Simulation summary

GeSi11 [Pmm2, orthorhombic] / Tersoff (force field) / Hill-averaged shear modulus GH: 52.52 GPa / E_VRH: 133.2 GPa / Hill-averaged Poisson ratio: 0.268 / empirically predicted hardness HV: 7.931 GPa / isotropic aggregate VP: 7.972 km s⁻¹ / polycrystalline transverse sound velocity: 4.486 km s⁻¹
Zr3Nb3SnSb [R3, rhombohedral] / PET-OMat-S (machine-learned potential) / Hill-averaged shear modulus GH: 26.88 GPa / E_VRH: 74.66 GPa / C11: 152.1 GPa / C12: 90.38 GPa / C13: 100.1 GPa / C33: 125.3 GPa
Ga2AlSb3 [P3m1, trigonal] / DFT-PBEsol / Hill-averaged shear modulus GH: 30.48 GPa / E_VRH: 76.81 GPa / C11: 99.25 GPa / C12: 33.36 GPa / C13: 27.48 GPa
Sc5GaN6 [C2/m, monoclinic], using the Sc5InN6 cell parameters / PET-MAD-S 1.6+D3(BJ) (machine-learned potential) / Hill-averaged shear modulus GH: 128.5 GPa / E_VRH: 308.8 GPa / Hill-averaged Poisson ratio: 0.201 / isotropic aggregate VP: 8.632 km s⁻¹ / polycrystalline transverse sound velocity: 5.280 km s⁻¹ / Debye characteristic temperature from elastic data: 772.1 K
HgGaS2Cl [P2/m, monoclinic] / MACE-MPA-0 (machine-learned potential) / Hill-averaged shear modulus GH: 11.72 GPa / E_VRH: 32.19 GPa
diamond cubic Si [Fd-3m] / GFN1-xTB (tight binding) / Hill-averaged shear modulus GH: 46.84 GPa / E_VRH: 118.5 GPa / C11: 129.1 GPa / C12: 61.46 GPa / C44: 58.24 GPa; vs experimental value: shear modulus 65 GPa (single crystal, approximate), Young's modulus 169 GPa (single crystal, bulk crystal), C11 166 GPa (diamond, ultrasonic wave propagation), C12 63 GPa (single crystal), C44 80 GPa (cubic)
InGaAl8As10 [Cm] / PET-OMat-S (machine-learned potential) / Hill-averaged shear modulus GH: 37.80 GPa / E_VRH: 94.74 GPa / Hill-averaged Poisson ratio: 0.253 / empirically predicted hardness HV: 5.708 GPa / isotropic aggregate VP: 5.374 km s⁻¹ / polycrystalline transverse sound velocity: 3.090 km s⁻¹
HfTiS4 [P2_1/m, monoclinic] / DFT-PBEsol / Hill-averaged shear modulus GH: 40.35 GPa / E_VRH: 104.2 GPa / Hill-averaged Poisson ratio: 0.291 / isotropic aggregate VP: 5.030 km s⁻¹ / polycrystalline transverse sound velocity: 2.729 km s⁻¹